According to optB88-vdW, TaNbP2 in Imm2 (Imm2 order with 50% unlike pairs) (remark: doubtful: it includes the strain energy of another functional's geometry) has an energy relative to the Imm2 order with 33% unlike pairs of -0.452 meV/atom.

According to HSE03, a sheet of PbCdO2 (+1% in-plane biaxial strain) has a calculated band gap of 2.30 eV.

According to r2SCAN, AlBP2 in P3m1 (+1% biaxial strain in the (0001) plane) has a calculated band gap of 0.86 eV.

According to PET-MAD-S 1.6 (machine-learned potential), orthorhombic lanthanum aluminium oxide in Imma has a volume of 10.8 Å³ per atom. In the lab, LaAlO3 (Pm-3m) shows a volume of 11.08 Å³/atom (diffraction).

At the PBEsol level, fluorite-type SiO2 in Fm-3m shows an energy relative to the P1 structure of 1086 meV/atom.

According to PET-MAD-S 1.6+D3(BJ) (machine-learned potential), stannite copper zinc tin selenide ([100] axis strained uniaxially by +0.8%) has an energy relative to the unstrained cell of 0.194 meV/atom and a uniaxial stress, positive in tension of 0.331 GPa.

According to PBE, cubic TaPb2FeO6 in Fm-3m (in the unit cell of ScPb2TaO6) (remark: doubtful) has a mean electron mass of 0.96 electron masses.

According to PBE0, BaSrHfZrO6 in Pmmm has a calculated smallest direct gap of 5.814 eV.

According to PET-OMat-S (machine-learned potential), rhombohedral Al2In2SbAs3 in R3m has a volume of 28.0 Å³ per atom.

At the PBEsol level, Pb2LaTaO6 in C2/m (on the lattice of Ba2LaTaO6) shows a mean distance to the nearest neighbour of 2.162 Å and a mean distance from the Pb site to its 5 nearest neighbours of 2.608 Å.

At the PBE level, monoclinic BaPO3 in P21/c ([100] axis strained uniaxially by -1.5%) shows a mean electron mass of 1.39 electron masses.

At the PBEsol level, tetragonal ordered In0.5Al0.5N in P-4m2 (in the unit cell of GaAlN2) shows a bulk modulus of 306 GPa.

At the LDA+SOC level, hexagonal Ge2SiC in P-6m2 (P = 2 GPa) shows a calculated band gap of 0.00 eV.

At the MACE-MPA-0 (machine-learned potential) level, rhombohedral AlGaGd2O6 in R3 shows a shear modulus (Hill average) of 57.97 GPa, a Young's modulus (Hill average) of 155.0 GPa, an elastic constant C11 of 259.1 GPa, an elastic constant C12 of 137.8 GPa, an elastic constant C13 of 94.16 GPa and an elastic constant C33 of 257.9 GPa.

According to PBEsol, rhombohedral ordered MnTe0.5Se0.5 in R-3m (remark: doubtful) has an energy of formation of -0.13 eV per atom.

According to GLLB-SC, cubic barium zirconium oxide in Pm-3m ((111) biaxial strain, ε = -1%) has a calculated smallest direct gap of 6.248 eV. Experiment gives unstrained BaZrO3 (cubic perovskite, Pm-3m) a smallest direct gap of 4.86 eV (UV-visible transmittance).